Task: estimate the revTPSS result for BaZnF4 (Cmc21).
Answer: isotropic shear modulus 24.5 GPa, isotropic Young's modulus 64.3 GPa, isotropic Poisson's ratio 0.312, elastic constant C11 133 GPa, elastic constant C12 41.4 GPa and elastic constant C13 62.5 GPa

Q: What does LDA give for rocksalt strontium monosulfide (No. 225)?
A: The highest phonon at Γ with LO-TO splitting is 291 cm⁻¹ and the LO phonon at Γ is 291 cm⁻¹.
Measurements on it find a zone-centre LO phonon of 284 cm⁻¹ (NaCl type).

Q: What does HSE06 give for antifluorite dilithium telluride?
A: The lattice constant a is 6.482 Å.
Measurements on it find a = 6.517 Å.

Q: What does r2SCAN+D3 give for CaWO4 (I41/a)?
A: The electronic permittivity is 3.64.
Experimentally, it has an electronic permittivity of 3.5 (single crystal, along c).

Task: estimate the revPBE result for chalcopyrite copper thiogallate (No. 122) (remark: the highest of several in any direction).
Answer: LO phonon at Γ 357 cm⁻¹

Task: estimate the HSE06 result for CsGdCdSe₃ (No. 63).
Answer: volume 33 Å³ per atom
Measurements on it find a volume of 31.48 Å³/atom (153 K, diffraction).

Q: What does r2SCAN0 give for cubic GaV₄Se₈?
A: The spin moment of V is 1.84 μB.

Task: estimate the r2SCAN+rVV10 result for IrSe2 (Pnma).
Answer: volume 20 Å³ per atom
In the lab, it shows a volume of 19.35 Å³/atom (diffraction).

Q: What does PBE0 give for orpiment (arsenious sulfide)?
A: The formation energy is -0.2 eV per atom.
When it is measured, the formation enthalpy is -85.8 kJ/mol (α, orpiment, 298.15 K).

Task: estimate the r²SCAN result for langbeinite-type dithallium dicadmium sulfate.
Answer: cohesive energy 4.05 eV per atom

Task: estimate the optB86b-vdW result for alpha-tristrontium phosphate (No. 166).
Answer: bulk modulus 95 GPa
As measured, Sr3(PO4)2 (R-3m) has a bulk modulus of 89.5 GPa (powder, room-temperature synchrotron XRD in multianvil press to 20 GPa).

Q: What does PBEsol give for corrosive sublimate (HgCl₂) (No. 62) (remark: it relaxed far from the starting structure)?
A: The lattice constant a is 13.637 Å, the lattice constant b is 6.177 Å and the lattice constant c is 4.007 Å.
Experiment gives it a = 12.776, b = 5.986, c = 4.333 Å (on the paper's own axes).

Q: What does optB88-vdW give for Zr3Al (Pm-3m)?
A: The formation energy is -0.3 eV per atom.

Q: What does r²SCAN give for Mg₂GeSe₄ (No. 62)?
A: The lattice constant a is 13.503 Å, the lattice constant b is 7.856 Å and the lattice constant c is 6.341 Å.

Task: estimate the rev-vdW-DF2 result for CdSb-type zinc monoarsenide.
Answer: volume 20 Å³ per atom
Measurements on it find a volume of 19.49 Å³/atom (300 K, diffraction).

Q: What does r2SCANh give for dilead trioxide (Pb₂O₃) (No. 14) (on the r2SCAN structure)?
A: The computed least direct gap is 2.13 eV.